HSE03 gives a film, in (110) orientation, of ordered Zn0.5Cd0.5O (approx. thickness: 9 Å, orientation: {100} (parent cubic basis), substitution: Mn for outermost Cd) a theoretical band gap of 0.00 eV. PBE predicts that the (110) face of AlMgSc2 (space group Fm-3m) (7.3 Å thick) has a theoretical band gap of 0.00 eV. r²SCAN+D3(BJ) predicts that the (11-20) face of As3GaIn2 (space group P3m1) (8.6 Å thick) has a theoretical band gap of 1.17 eV. PBE0@PBE predicts that the (001) face of ordered Mg0.6Zn0.4O (space group Immm) (15.1 Å thick) has a theoretical band gap of 3.61 eV. PBE gives the (010) surface of NaLaNi2O4 (space group Amm2) (7.3 Å film) a theoretical band gap of 0.00 eV. HSE03 predicts that the (100) face of AsIn3Sb2 (space group Imm2) (9.2 Å thick) has a theoretical band gap of 1.16 eV. HSE06@PBE gives the (010) face of Bi3S3SbTe3 (space group Cm) (4.2 Å thick) a theoretical band gap of 2.40 eV. HSE06@PBE predicts that PtS3SeSn (space group Pm) has a theoretical band gap of 1.05 eV. Experiment gives bulk MgTa2O6 (P42/mnm) a band gap of 4.28 eV (absorption edge in optical transmission). PBE0@PBE gives the (001) surface of MgTa2O6 (space group P42/mnm) (18.4 Å film) a theoretical band gap of 5.40 eV. LDA gives the (001) face of CaMgO4 (space group P21/c) (10.3 Å thick) a theoretical band gap of 3.04 eV. As measured, bulk ZrO2 (phase not stated) has a band gap of 5.7 eV (approximate). HSE06@PBE predicts that the (001) face of rutile-type zirconia (space group P42/mnm) (8.2 Å thick) has a theoretical band gap of 4.98 eV. PBEsol predicts that a film, in (11-20) orientation, of AlBN2 (roughly 7 angstroms thick, using the ordered phase's crystallographic axes) has a theoretical band gap of 2.48 eV. PBE gives GeO4Zn3 (space group R3m) a theoretical band gap of 0.20 eV. HSEsol predicts that a 2D sheet of GeSb4SnTe8 (space group C2/m) (1 monolayer) has a theoretical band gap of 0.81 eV. GW (G₀W₀@PBE) predicts that Ge2SSe2Sn2Te (space group Pm) has a theoretical band gap of 0.72 eV. As measured, GeO2 (P42/mnm) has a band gap of 4.68 eV (rutile, 10 K, optical absorption). rSCAN gives rutile germanium dioxide a theoretical band gap of 2.25 eV. In experiments on bulk CdTe (F-43m), the band gap is 1.45 eV (298 K). HSE06@PBE gives the (110) face of zinc-blende cadmium telluride (9.1 Å thick) a theoretical band gap of 2.14 eV. Measurements on MoSeS (P3m1) find a band gap of 1.96 eV (film, 1 layer, 13 K, scanning tunnelling spectroscopy). PBE+D3(BJ) predicts that a 2D sheet of molybdenum sulfide selenide (space group P-3m1) (2L) has a theoretical band gap of 1.21 eV. PBE gives the (100) face of ordered Cd0.5Hg0.5S (space group Pca21) (3.6 Å thick) a theoretical band gap of 1.43 eV. HSE03 gives Li2TaNbO6 (space group R3) a theoretical band gap of 5.35 eV. HSE06@PBE predicts that the (100) face of GeSi2 (space group C2/m) (17.7 Å film with H-terminated surfaces) has a theoretical band gap of 1.37 eV. RPBE predicts that a film, in (010) orientation, of Al3Cu2 (approx. thickness: 9 Å, orientation: {331} (parent cubic basis), substitution: Mg for outermost Al) has a theoretical band gap of 0.00 eV. When Sb2Te3 (phase not stated) is measured, the band gap is 0.3 eV (approximate value, p-type). HSE06@PBE predicts that a 2D sheet of antimony telluride (space group Pnma) (2L) has a theoretical band gap of 0.83 eV. HSE06@PBE predicts that a 2D sheet of HfPtS4 (space group P2/m) (2L) (remark: doubtful: the cells may differ in a second way, such as a distortion that only some of them made, so their differences needn't come from the stated change) has a theoretical band gap of 1.70 eV. LDA predicts that the (110) face of fluorite-type scandium dihydride (5.0 Å thick) has a theoretical band gap of 0.00 eV. HSE06@PBE predicts that Al2As5Ga2In (space group Cm) has a theoretical band gap of 1.21 eV. PBE0@PBE gives ordered Sn0.5Si0.5C (space group P63mc) a theoretical band gap of 3.10 eV. PBE gives AlInN5Sc3 (space group Cm) a theoretical band gap of 1.17 eV. PBE predicts that CaLi4O14PbTa4 (space group Cmmm) has a theoretical band gap of 2.16 eV. PBEsol predicts that the (110) surface of GeSiO4 (space group C2221) (15.0 Å film) has a theoretical band gap of 4.20 eV. PBEsol predicts that the (010) face of ordered Sn0.5Ge0.5Te (space group Cm) (6.4 Å thick) has a theoretical band gap of 0.29 eV. Experiment gives OsSi (P213) a band gap of 0.34 eV (direct). HSEsol gives FeSi-type osmium monosilicide a theoretical band gap of 1.16 eV.